{"compound": "orthorhombic Cd3SnS3Te", "space_group": "Amm2, orthorhombic", "method": "DFT-PBEsol", "electronic DOS in a window of about ±0.2 eV centered on the Fermi energy [states/eV per atom]": 0.147}
{"compound": "fcc Ag", "system": "-0.75% isotropic strain within the (111) plane", "method": "DFT-r2SCAN", "average nearest-neighbor distance [Å]": 2.880, "minimum first-shell distance around Ag [Å]": 2.880}
{"compound": "tetragonal Ba4SbTe2I", "space_group": "I4/mmm, tetragonal", "method": "LAK", "E_f [eV per atom]": -1.82}
{"compound": "rhombohedral ZnP2", "space_group": "R3m, rhombohedral", "method": "MS2", "electronic DOS in a window of about ±0.2 eV centered on the Fermi energy [states/eV per atom]": 0.307, "Fermi-surface average of v_F [10⁵ m/s]": 9.715}
{"compound": "triclinic Pb3AsO4F3", "space_group": "P1, triclinic", "method": "vdW-DF-C09", "remark": "doubtful", "directionally averaged hole effective mass (harmonic mean) [m₀]": 1.612}
{"compound": "Ag2Fe2TiSe6", "space_group": "P-31m", "method": "DFT-r2SCAN", "magnetic moment per atom [Bohr magnetons per atom]": 0.51}
{"compound": "trigonal HfZr3Ti3Mg", "space_group": "P3m1, trigonal", "method": "PET-MAD-S 1.6 (machine-learned potential)", "min. optical phonon freq. at Γ (imag. as negative) [cm⁻¹]": 48.62}
{"compound": "cubic ReCo2Si", "space_group": "Fm-3m, cubic", "method": "DFT-PBEsol", "magnetic moment per atom [Bohr magnetons per atom]": 0.66}
{"compound": "tetragonal Mn2Ga3", "space_group": "P4/m, tetragonal", "system": "FM", "method": "DFT-PBEsol", "electronic DOS in a window of about ±0.4 eV centered on the Fermi energy [states/eV per atom]": 0.539, "spin polarization near E_F [%]": -16.67, "largest atomic spin magnetic moment [μB]": 2.425}
{"compound": "LiSc2BiO6", "space_group": "R3", "system": "-2.25% biaxial strain in the (0001) plane", "method": "DFT-HSE06", "out-of-plane strain normal to (0001) [%]": 1.731}
{"compound": "monoclinic MnCoC2", "space_group": "Pm, monoclinic", "method": "DFT-r2SCAN", "density [g/cc]": 6.742, "average nearest-neighbor distance [Å]": 1.734, "cell length a [Å]": 3.706, "cell length b [Å]": 2.566, "unit cell dimension c [Å]": 3.784, "β (conventional cell) [degrees]": 109.3}
{"compound": "monoclinic VHf2SSe5", "space_group": "Cm, monoclinic", "method": "DFT (LDA)", "remark": "doubtful: it includes the strain energy of another functional's geometry", "E_f [eV per atom]": -1.11}
{"compound": "orthorhombic CsMg3ZnPAs2", "space_group": "Pmm2, orthorhombic", "method": "GAM", "remark": "doubtful", "average high-frequency dielectric constant": 7.783, "direction-averaged n(0)": 2.790}
{"compound": "trigonal ordered Ga0.5Al2.5BN4", "space_group": "P3m1, trigonal", "method": "DFT (LDA)", "remark": "doubtful: it includes the strain energy of another functional's geometry", "E_f [eV per atom]": -1.27}
{"compound": "tetragonal UNiC2", "space_group": "P4/nmm, tetragonal", "method": "rVV10", "electronic DOS in a window of about ±0.2 eV centered on the Fermi energy [states/eV per atom]": 1.067, "spin polarization near E_F [%]": 14.97, "largest atomic spin magnetic moment [μB]": 0.785}
{"compound": "trigonal Ni2AgIn2", "space_group": "P3m1, trigonal", "method": "DFT-HSE06", "electronic DOS in a window of about ±0.2 eV centered on the Fermi energy [states/eV per atom]": 0.417, "G_VRH [GPa]": 33.84, "E_Hill [GPa]": 91.62, "elastic constant C11 [GPa]": 151.3, "elastic constant C12 [GPa]": 92.29, "elastic constant C13 [GPa]": 69.54}
{"compound": "bcc Fe", "space_group": "Im-3m", "system": "spins 120° spiral", "method": "DFT (LDA)", "magnetic moment per atom [Bohr magnetons per atom]": 0.00, "observed": "Fe (Im-3m): saturation moment per atom = 2.218 μB"}
{"compound": "pyrochlore Bi2Sn2O7", "system": "uniaxial strain ∥ [110]: +2%, transverse dimensions constant", "method": "M08-SO", "calculated E_g [eV]": 6.19, "observed": "unstrained Bi2Sn2O7 (phase not stated): optical gap = 2.79 eV (powder, direct-transition Tauc plot, UV-vis diffuse reflectance)"}
{"compound": "C28H22O2S4", "space_group": "P21/c", "system": "at 2 GPa", "method": "r2SCAN+D3(BJ)", "cell length a [Å]": 10.22, "density [g/cc]": 1.633, "average nearest-neighbor distance [Å]": 1.190, "minimum first-shell distance around C [Å]": 1.077, "largest C–ligand distance in the first coordination shell [Å]": 1.436, "relative volume change [%]": -10.64, "observed": "C28H22O2S4 (P21/c): a = 10.771, b = 5.514, c = 20.877 Å (single crystal, 293 K, single-crystal X-ray diffraction, on the paper's own axes)"}
{"compound": "Pt2ZrTeSe5", "space_group": "Cm", "method": "MACE-MPA-0 (machine-learned potential)", "G_VRH [GPa]": 6.07, "E_Hill [GPa]": 16.66, "isotropic Poisson ratio (VRH)": 0.373, "isotropic aggregate V_P [km/s]": 2.073, "isotropic aggregate V_S [km/s]": 0.933, "Debye temperature (elastic) [K]": 105.0}
{"compound": "tetragonal CdPb4S3Se2", "space_group": "I4/mmm, tetragonal", "method": "HISS+SOC", "calculated E_g [eV]": 0.93}
{"compound": "ZrIrSi", "space_group": "Pnma", "system": "on the lattice of NbIrSi", "method": "DFT-PBEsol", "Debye temperature (elastic) [K]": 476.2}
{"compound": "NbMoS4", "space_group": "R3m", "system": "at 1.5 GPa", "method": "r2SCAN+rVV10", "electronic DOS in a window of about ±0.2 eV centered on the Fermi energy [states/eV per atom]": 0.431}
{"compound": "monoclinic Ag2Te2Se", "space_group": "C2/m, monoclinic", "system": "-4.5% isotropic strain within the (001) plane", "method": "DFT-HSE06", "electronic DOS in a window of about ±0.2 eV centered on the Fermi energy [states/eV per atom]": 0.336}